At the PBE level, 2H-WSSe shows a calculated min. direct gap of 1.690 eV. In experiments on WSSe (alloy, P63/mmc), the optical gap is 1.77 eV (1 layer, micro-photoluminescence peak).
At the HSE06@PBE level, a (100)-oriented surface of yttrium orthotantalate (P2_1, #4) (10.2 Å slab) shows a calculated min. direct gap of 4.815 eV. In the lab, bulk YTaO4 (C2/c) shows a band gap of 5.0 eV (transmittance).
At the PBEsol level, a film with its surfaces parallel to the (0001) planes of Au3La (approx. thickness 7 Å, Cd instead of the outermost La) shows an electron work function of 4.7 eV.
At the r²SCAN level, a N-for-C substitution (N_C) (site 3 of 3) in moissanite-6H (carborundum) (1-in-24 replacement) (remark: doubtful) shows a total spin magnetic moment of the cell of 0.290 μ_B and a max. atomic spin moment ms of 0.018 μ_B.
At the PET-OMAD-S+D3(BJ) (machine-learned potential) level, BeBrCl (Ima2, #46) shows a ΔE_mix vs. Ibam BeCl2 and Ibam BeBr2 of 2.140 meV/atom.
At the PBEsol level, a neutral Ge vacancy (site 4 of 5) in GeC (R3m) (30-atom cell) (remark: doubtful: the moment doesn't fit the electron count, so bands are partly filled on this k-mesh) shows a total spin magnetic moment of the cell of 1.546 μ_B and a max. atomic spin moment ms of 0.306 μ_B.
According to PBE, the (100) surface of Li2BaSi (Pmmn) (9.3 Å film) has a calculated E_gap of 0.4 eV.
At the PET-MAD-S 1.6 (machine-learned potential) level, In5AsSb4 (I-4m2, #119) shows a formation energy from the elements of -0.3 eV per atom.
At the PET-OMat-S+D3(BJ) (machine-learned potential) level, ZrHfN2Cl2 (C2/m, #12) (remark: without LO-TO splitting) shows a highest-frequency Γ mode without LO–TO splitting of 722 cm⁻¹.
At the r²SCAN level, Li2NbTi (P4/mmm, #123) shows a DOS near EF (about ±0.4 eV) of 0.721 states/eV per atom and a highest phonon frequency at q = 0 for the cell used in the calculation of 467.0 cm⁻¹.
According to PBE, Ga substituting for Pb in PbSi5 (P3m1) (1 in 4) has a DOS near EF (about ±0.4 eV) of 0.110 states/eV per atom.
According to PBE0@PBE, alpha-quartz GeO2 (P3121) has a calculated min. direct gap of 5.902 eV. Experiment gives it a band gap of 6.6 eV (hexagonal, quartz type).
According to HSE06, a neutral Te vacancy (V_Te) in a sheet of MoSTe (36-atom supercell) has a calculated maximum bandgap in the neighbourhood of the Fermi energy of 1.201 eV and a calculated energy of the lowest unoccupied state relative to the highest occupied state of 1.201 eV.
According to PBE, fcc nickel has an average volume per atom of 11 Å^3/atom. Measurements on it find a volume of 10.94 Å³/atom (diffraction).
According to LDA, InGaSe2 (P-3m1) has a calculated E_gap of 0.2 eV.
According to LDA, InSc2Y2N5 (I4/mmm, #139) has a calculated min. direct gap of 0.222 eV.
At the PBE level, layered perovskite distrontium titanate shows a calculated min. direct gap of 2.166 eV.
According to PBEsol, the (010) surface of Pt3S2Se4 (C2/m) (22.2 Å film) has a calculated E_gap of 0.0 eV.
At the LDA level, MoWN2 (P3m1, #156) shows a DOS near EF (about ±0.4 eV) of 0.373 states/eV per atom.
According to LDA, the (100) surface of PtBi2 (I4/mmm) (10.2 Å film) has a DOS near EF (about ±0.2 eV) of 0.273 states/eV per atom.
According to LDA, a (11-20)-oriented surface of NbTaC2 (P-6m2, #187) (6.0 Å slab) has an electron work function of 4.1 eV.
According to r²SCAN, a neutral H vacancy (site 2 of 2) in KZnLaH6 (P3m1) (54-atom cell, from the pure elements) has a formation energy of 1.2 eV.
According to PBEsol, an In-for-Co substitution (In_Co) in WCoBa2O6 (Fm-3m, #225) (1-in-4 replacement) has a substitution energy E_sub of -1.3 eV.
According to PBEsol, a Ni-for-Cu substitution (Ni_Cu) in In4CuAg (I422, #97) (1-in-4 replacement) has a DOS near EF (about ±0.4 eV) of 0.384 states/eV per atom.
At the revPBE level, Sb substituting for S in a sheet of Ge4Se3S (1 in 4) (remark: doubtful) shows a total spin magnetic moment of the cell of 0.313 μ_B and a max. atomic spin moment ms of 0.034 μ_B.
According to rVV10, the neutral Sb self-interstitial (Sb_i) in GeBi3SbTe7 (P3m1, #156) (pure-element reservoirs, 36-atom supercell) (remark: doubtful) has a formation energy of 2.5 eV.
According to PBEsol, a (010)-oriented surface of M'-type lutetium orthotantalate (16.2 Å slab) has a mean nearest-neighbour distance of 1.959 angstrom, a film thickness t from the outermost nuclear positions of 15.36 angstrom and a shortest interatomic distance of 1.848 angstrom.
At the LDA level, a (110)-oriented surface of PtZrSi (F-43m, #216) (10.7 Å slab) (remark: doubtful: it includes the strain energy of another functional's geometry) shows a surface formation energy of 2.4 J/m^2.
According to PBEsol, a (010)-oriented surface of CdSb-type zinc monoantimonide (7.7 Å slab) has an E_vac − E_CBM of 4.0 eV.
According to PBE, a film with its surfaces parallel to the (100) planes of hafnium dioxide (approx. thickness 10 Å, S instead of the outermost O) has a mean nearest-neighbour distance of 2.087 angstrom, an out-of-plane distance between the outermost atoms of 11.41 angstrom and a substituent–host nearest-neighbor distance in the film of 2.375 angstrom.
According to r²SCAN, a (100)-oriented surface of orthorhombic SnAg3 (7.2 Å slab) has a DOS near EF (about ±0.2 eV) of 0.283 states/eV per atom.
According to BLYP, a 2D sheet of SnGe3O4 (remark: doubtful) has an E_vac − E_VBM of 5.2 eV.